{"compound": "MoSb", "space_group": "P-6m2", "method": "DFT (r2SCAN)", "average volume per atom [Å3/atom]": 19.7}
{"compound": "β-LiAl", "system": "-1.5% uniaxial strain along [111]", "method": "PW91", "average volume per atom [Å3/atom]": 15.9}
{"compound": "rocksalt NaCl", "space_group": "Fm-3m", "experiment": "volume 22.42 Å³/atom (295 K, diffraction)", "method": "PET-OMAD-S (machine-learned potential)", "average volume per atom [Å3/atom]": 22.1}
{"compound": "AlB2-type TiB2", "space_group": "P6/mmm", "system": "at 3 GPa", "experiment": "TiB2 (P6/mmm) at ambient pressure: volume 8.55 Å³/atom (diffraction)", "method": "DFT-PBEsol", "average volume per atom [Å3/atom]": 8.3}
{"compound": "Na2Te", "space_group": "Fm-3m", "experiment": "volume 32.60 Å³/atom (diffraction)", "method": "PBEsol+D3", "average volume per atom [Å3/atom]": 30.7}
{"compound": "half-Heusler TiNiSi", "experiment": "TiNiSi (Pnma): volume 13.19 Å³/atom (diffraction)", "method": "PET-OMat-S (machine-learned potential)", "average volume per atom [Å3/atom]": 14.5}
{"compound": "Ta2Ag", "space_group": "P-3m1", "method": "PET-OMat-S (machine-learned potential)", "average volume per atom [Å3/atom]": 18.2}
{"compound": "CsCl-type SiRu", "method": "PET-OMAD-S (machine-learned potential)", "average volume per atom [Å3/atom]": 12.3}
{"compound": "BaAlGeH", "space_group": "P3m1", "system": "+2% biaxial strain in the (0001) plane", "experiment": "unstrained BaAlGeH (P3m1): volume 21.32 Å³/atom (300 K, diffraction)", "method": "DFT-PBEsol", "average volume per atom [Å3/atom]": 21.2}
{"compound": "rhombohedral perovskite LaAlO3", "system": "at 4 GPa", "experiment": "LaAlO3 (R-3c) at ambient pressure: volume 10.85 Å³/atom (diffraction)", "method": "PET-MAD-S 1.6 (machine-learned potential)", "average volume per atom [Å3/atom]": 10.6}
{"compound": "TiNbMoAl5", "space_group": "P4/mmm", "method": "DFT-PBEsol", "average volume per atom [Å3/atom]": 15.6}
{"compound": "CoAl", "space_group": "P213", "method": "EAM (force field)", "average volume per atom [Å3/atom]": 14.0}
{"compound": "CsCl-type BePd", "experiment": "volume 11.13 Å³/atom (diffraction)", "method": "PET-OMat-S (machine-learned potential)", "average volume per atom [Å3/atom]": 11.3}
{"compound": "Al3InP4", "space_group": "P-43m", "method": "DFT-PBEsol", "average volume per atom [Å3/atom]": 21.6}
{"compound": "InB2P3", "space_group": "I-4m2", "method": "PET-OMAD-S (machine-learned potential)", "average volume per atom [Å3/atom]": 15.3}
{"compound": "w-BN", "space_group": "P63mc", "system": "-2.4% biaxial strain in the (10-10) plane", "experiment": "unstrained BN (F-43m): volume 5.91 Å³/atom (diffraction)", "method": "non-SCC DFTB (tight binding)", "average volume per atom [Å3/atom]": 6.1}
{"compound": "Zr3Al", "space_group": "Pm-3m", "experiment": "volume 21.18 Å³/atom (diffraction)", "method": "DFT (r2SCAN)", "average volume per atom [Å3/atom]": 20.9}
{"compound": "InSc2N3", "space_group": "P3m1", "method": "PET-OMat-S (machine-learned potential)", "average volume per atom [Å3/atom]": 15.1}
{"compound": "NbWMo2", "space_group": "Cmmm", "method": "DFT (r2SCAN)", "average volume per atom [Å3/atom]": 16.2}
{"compound": "ZB GaAs", "system": "at 1 GPa", "experiment": "GaAs (F-43m) at ambient pressure: volume 22.59 Å³/atom (diffraction)", "method": "GFN1-xTB (tight binding)", "average volume per atom [Å3/atom]": 23.7}
{"compound": "Zn2SSe", "space_group": "P-4m2", "system": "+4.5% biaxial strain in the (001) plane", "method": "Stillinger-Weber (force field)", "average volume per atom [Å3/atom]": 22.3}
{"compound": "AgNCO", "space_group": "R3m", "method": "DFT (r2SCAN)", "average volume per atom [Å3/atom]": 14.8}
{"compound": "AlBN2", "space_group": "P-4m2", "system": "+1% biaxial strain in the (110) plane", "method": "PET-OMAD-S (machine-learned potential)", "average volume per atom [Å3/atom]": 8.1}
{"compound": "AlB2-type ZrB2", "system": "at 5 GPa", "experiment": "ZrB2 (P6/mmm) at ambient pressure: volume 10.18 Å³/atom (diffraction)", "method": "PET-OMAD-S (machine-learned potential)", "average volume per atom [Å3/atom]": 9.9}
{"compound": "Ca2PI", "space_group": "R-3m", "experiment": "volume 29.75 Å³/atom (diffraction)", "method": "PET-OMat-S (machine-learned potential)", "average volume per atom [Å3/atom]": 30.0}
{"compound": "ZnO", "space_group": "F-43m", "experiment": "ZnO (P63mc): volume 11.80 Å³/atom (diffraction)", "method": "rSCAN", "average volume per atom [Å3/atom]": 11.7}
{"compound": "AlBNAs", "space_group": "R3m", "system": "-1% biaxial strain in the (0001) plane", "method": "PET-OMat-S (machine-learned potential)", "average volume per atom [Å3/atom]": 12.5}
{"compound": "alpha-TiPt", "experiment": "TiPt (Pm-3m): volume 16.26 Å³/atom (diffraction)", "method": "DFT-PBE", "average volume per atom [Å3/atom]": 15.7}
{"compound": "InGaAlAs3", "space_group": "Imm2", "method": "DFT-PBE", "average volume per atom [Å3/atom]": 25.5}
{"compound": "half-Heusler MgNiSb", "space_group": "F-43m", "method": "DFT-PBEsol", "average volume per atom [Å3/atom]": 18.1}
{"compound": "In2GaPAs2", "space_group": "I-4m2", "method": "r²SCAN+D3(BJ)", "average volume per atom [Å3/atom]": 25.2}
{"compound": "SnSi3", "space_group": "P-4m2", "method": "DFT-PBEsol", "average volume per atom [Å3/atom]": 23.2}